How well do first-principles methods describe CaCu5-type YbCu5?

### Volume
| source | value | notes |
|---|---|---|
| DFT (r2SCAN) | 14.47 Å³/atom | calculated |
| experiment | 14.83 Å³/atom | diffraction |
| experiment | 14.85 Å³/atom | diffraction |